Computed values

Q: What does rVV10 give for C20H17ClN2O4 (space group P1) (at 3 GPa)?
A: The cell volume per atom is 8.5 A^3/atom.
When C20H17ClN2O4 (P1) at ambient pressure is measured, the volume is 10.29 Å³/atom (296 K, diffraction).